[LDA] YZrFe4 [F-43m]: net magnetization = 0.9 μ_B/atom
[PBE+U] Li₂FeF₄ [#91]: net magnetization = 0.6 μ_B/atom
[GGA-PBE] CuAl2-type chromium diantimonide, spins antiparallel between neighbouring (100) planes: net magnetization = 0.0 μ_B/atom; vs measured: CrSb2 (I4/mcm): saturation moment per atom 0.4 μB (saturation moment)
[GGA-PBE] VAg₄Cd [#36]: net magnetization = 0.0 μ_B/atom